Simulation summary

crystal & space group & system & functional & average volume per atom [Å³/atom] & experiment \\
\hline
ordered Ni₃Ga₀.₅Al₀.₅ & P4/mmm, tetragonal & under biaxial strain of +1.5% in the (001) plane & PET-OMat-S (machine-learned potential) & 11.4 & - \\
InGaCuO₄ & R3m, rhombohedral & uniaxial [0001] strain of +2% & DFT (PBEsol) & 11.6 & - \\
TaS2 & R-3m & - & optB88-vdW & 20.0 & TaS2 (Fmm2): volume = 35.06 Å³/atom (diffraction) \\
ordered Cd₀.₇₅Zn₀.₂₅S & P3m1, trigonal & under biaxial strain of +1.2% in the (0001) plane & Stillinger-Weber (force field) & 23.8 & - \\